Computed values

| Formula | Space group | Case | Method | Remark | Result | measured |
|---|---|---|---|---|---|---|
| In1 Na1 Se2 | R-3m | - | vdW-DF-cx | - | computed E_g (direct) 1.21 eV | - |
| strontiofluorite (SrF2) | - | - | r2SCAN+D4 | - | long-wavelength transverse optical (TO) phonon frequency 224 cm^-1 | zone-centre TO phonon = 219 cm⁻¹ (fluorite, F1u mode, infrared) |
| Ca1 O4 W1 | I41/a | - | RPBE | - | effective isotropic shear modulus μ 27.3 GPa; orientation-averaged Young's modulus 71.3 GPa; isotropic Poisson's ratio 0.305; second-order elastic constant C11 110 GPa; second-order elastic constant C12 37.2 GPa; second-order elastic constant C13 40.2 GPa | shear modulus = 37.23 GPa (tetragonal, 293 K, Hill average of measured adiabatic single-crystal elastic constants), Young's modulus = 96 GPa, Poisson's ratio = 0.293 (tetragonal, 295 K, Hill average of single-crystal elastic constants), C11 = 143 GPa (single crystal, 293 K), C12 = 55.4 GPa (single crystal, 293 K), C13 = 50.4 GPa (single crystal, 293 K) |
| P-phase NaNbO3 | Pbcm | r2SCAN-optimized structure | PBE0 | - | computed E_g (direct) 4.62 eV | smallest direct gap = 4.45 eV (295 K, spectroscopic ellipsometry) |
| double perovskite Sr2CaWO6 | P21/c | - | DFT (PBEsol) | - | formation energy -2.90 eV/atom | - |
| NdTe2 | P4/nmm | - | revPBE+D3 | - | a 4.428 Å; unit cell dimension c 8.990 Å | a = 4.413, c = 9.026 Å (diffraction) |
| hübnerite (MnWO4) | - | - | B3LYP | - | volume per atom 11.9 A^3/atom | volume = 11.58 Å³/atom (diffraction) |
| Cl7 Nb3 Se5 | P21/m | - | PBE0 | it relaxed far from the starting structure | computed E_g (direct) 2.99 eV | band gap = 1.49 eV (monoclinic, 300 K) |
| LaTi2Al20 | Fd-3m | - | DFT (LDA) | - | a 14.521 Å | a = 14.771 Å (298 K, diffraction) |
| blythite (Mn5Si3O12) | - | - | HSEsol | - | effective isotropic shear modulus μ 63.7 GPa; orientation-averaged Young's modulus 169 GPa; isotropic Poisson's ratio 0.325 | - |
| MgZn2-type GdRu2 | - | - | r2SCANh | - | net spin moment 1.99 μ_B/atom | saturation moment per atom = 2.12 μB (C14) |
| Li2B4O7 | I41cd | - | r2SCAN+D3 | - | formation energy -2.61 eV/atom | formation enthalpy = -804 kcal/mol, or -2.68 eV/atom (298 K) |